Calculated properties

- CdHgTe4Zn2 (space group R3m, No. 160), ε_biax = +0.75% in the (0001) plane: PBEsol (remark: doubtful: the gap is so narrow that the bands may be inverted) average electron effective mass 0.03 m₀
- CuNi3In2 (space group P-6m2), -0.5% biaxial strain in the (0001) plane: PBEsol average volume per atom 15 Å³ per atom
- CdMgS6Zn4 (space group C2, No. 5): PBE0@PBE computed E_g 4.0 eV
- CuIrNiRu (space group P4mm, No. 99), in the RuIrCuAl lattice: LDA density of electronic states g(E) within roughly 0.2 eV on either side of the Fermi level 1.218 states/eV per atom, mean Fermi velocity ⟨v_F⟩ 2.515 10⁵ m/s
- cesium cadmium trichloride (space group Pm-3m, No. 221), in the CsCdBr3 lattice: r²SCAN compression modulus 15 GPa
- GeO8Si2Sn (space group Imm2, No. 44), ε_biax = +1.2% in the (100) plane: LDA computed E_g 2.3 eV
- corundum-type In2O3 (space group R-3c), +3.6% biaxial strain in the (0001) plane, other dimensions held: PBEsol reciprocal of the direction-averaged inverse hole effective mass 2.672 m₀, strain-induced change in total energy 40.79 meV per atom, mean in-plane normal stress in the tension-positive convention 12.73 GPa
- barium yttrium niobate (space group Fm-3m, No. 225), ε_biax = +1% in the (111) plane: rev-vdW-DF2 computed E_g 2.8 eV; vs experiment: unstrained Ba2YNbO6 (Fm-3m): band gap 3.8 eV (powder, diffuse reflectance)
- cubic CaZrO3 (space group Pm-3m), started as Cmmm: rigid-ion Morse (force field) relative total energy (Pm-3m phase taken as zero) 0.00 meV per atom
- HfKLaO6Ru (space group F-43m, No. 216): r²SCAN magnetic moment 0.2 μ_B/atom
- Al3Pt (space group R-3m, No. 166), in the NiAl3 lattice: LAK density of electronic states g(E) within roughly 0.2 eV on either side of the Fermi level 0.278 states/eV per atom, mean Fermi velocity ⟨v_F⟩ 8.090 10⁵ m/s
- ZrMoO5 (space group I4mm), at 4 GPa: LDA (remark: doubtful) average electron effective mass 0.39 m₀
- zirconium orthogermanate (space group R-3m, No. 166): PET-OMat-S (machine-learned potential) average volume per atom 26 Å³ per atom; vs experiment: ZrGeO4 (I41/a): volume 10.41 Å³/atom (diffraction)
- AuSn3 (space group Pm-3m, No. 221): PET-OMAD-S (machine-learned potential) formation enthalpy 0.0 eV/atom
- CdNa4Tl3 (space group P-4m2, No. 115), ε_biax = -3% in the (100) plane: PBE density of electronic states g(E) within roughly 0.2 eV on either side of the Fermi level 0.274 states/eV per atom, strain-induced change in total energy 7.253 meV per atom, mean in-plane normal stress in the tension-positive convention -1.516 GPa
- AgLi2 (space group R3m, No. 160): PBE average volume per atom 18 Å³ per atom